Computed values

* TiSi$_{2}$O$_{6}$ [#21], neutral O-site vacancy (next to 2 Si), 36-atom supercell: HSE03 theoretical widest gap in the density of states around E$_{F}$ 4.848 eV, theoretical occupied-unoccupied gap 4.848 eV
* AgAl [#187], (11-20) face, 7.4 Å slab: DFT (PBE) theoretical electronic band gap 0.00 eV
* In$_{3}$P$_{2}$Sb [#20]: PET-MAD-S 1.6 (machine-learned potential) E$_{form}$ -0.29 eV/atom
* willemite-II Si$_{3}$N$_{4}$ [#220], C incorporated on the N sublattice, 1 out of 16: DFT (PBE) (remark: doubtful) largest single-site spin moment (m$_{max}$) 0.222 Bohr magnetons
* FePtPd$_{2}$Ni$_{2}$ [#5], (100) face, 6.5 Å slab: MACE-MPA-0 (machine-learned potential) surface energy 1.52 J m-2
* B2 LiMg [#221]: DFT (PBEsol) bulk modulus K 26 GPa
* galena (PbS), Se incorporated on the S sublattice, 1 out of 16: rev-vdW-DF2 energy of substitution 0.27 eV
* IrCoCdSi [#99], (110) face, 4.0 Å slab: r2SCAN meta-GGA vacuum work function 4.63 eV
* TiZrCN [R3m], Hf substituting for Zr, 1 in 7: WC near-Fermi-level density of states (DOS, window half-width ≈ 0.4 eV) 0.299 states/eV per atom
* BN [#187], two-dimensional structure, 2-layer slab: PBE0@PBE theoretical smallest direct gap 6.684 eV; vs experiment: BN (hexagonal (h-BN), P63/mmc): smallest direct gap 6.4 eV (film, 300 K, photocurrent spectroscopy)
* zinc blende HgSe [#216], (110) face, 17.4 Å slab: HSE06 hybrid DFT valence band maximum below the vacuum level 5.73 eV; vs experiment: HgSe (F-43m): ionisation energy 5.8 eV (photoelectric threshold)
* RuAl$_{2}$, film with its surfaces parallel to the (10-10) planes, film thickness ~15 Å, {211}-oriented with respect to the parent cubic axes, Si in place of the outermost Al: DFT (PBEsol) mean nearest-neighbour distance 2.484 angstrom, thickness d from the bottommost to the topmost atom 13.23 angstrom, distance from a substituent to the closest unsubstituted atom of the slab 2.358 angstrom
* Ga$_{4}$Te$_{3}$Se [#164], Bi incorporated on the Te sublattice (site 3 of 3), 1 out of 18: PBE+D3 (remark: doubtful: it includes the strain energy of another functional's geometry) energy of substitution 1.23 eV
* Li$_{4}$SiGeO$_{6}$ [#8]: MACE-MPA-0 (machine-learned potential) bulk modulus K 75 GPa
* In$_{2}$GaAsSb$_{2}$ [#156], Si incorporated on the Sb sublattice (next to 1 Ga and 3 In), 1 out of 12: PET-MAD-S 1.6 (machine-learned potential) energy of substitution 0.78 eV
* Sn3SiGe4 [P-43m]: DFT-LDA bulk modulus K 61 GPa